Simulation summary

With DFT (PBEsol), we obtain for Ru substituting for Ta in beta-TaNO (P21/c) (1 in 8) a calculated widest gap near the Fermi level of 0.870 eV and a calculated gap between filled and empty levels of 0.000 eV. As measured, undoped TaNO (P21/c) has a band gap of 2.4 eV (powder, diffuse reflectance).